{"formula": "ZrRhGa", "sg": "P-62m, #189", "xc": "HSE06", "calculated energy gap [eV]": 0.0}
{"formula": "Mo2CrRuN4", "sg": "P3m1", "case": "(11-20) surface, 5.6 Å film", "xc": "HSE06", "calculated energy gap [eV]": 0.0}
{"formula": "HfCuGe2", "sg": "P4/nmm, #129", "case": "(100) face, 7.5 Å film", "measured": "bulk HfCuGe2 (P4/nmm): band gap 0 eV (a metal, no gap)", "xc": "HSE06", "calculated energy gap [eV]": 0.0}
{"formula": "Cu2O", "sg": "P43212, #96", "case": "(101) face, 3.5 Å film", "measured": "bulk Cu2O (Pn-3m): band gap 2.2 eV (0 K)", "xc": "vdW-DF2", "remark": "doubtful: the cells may differ in a second way, such as a distortion that only some of them made, so their differences needn't come from the stated change", "calculated energy gap [eV]": 0.0}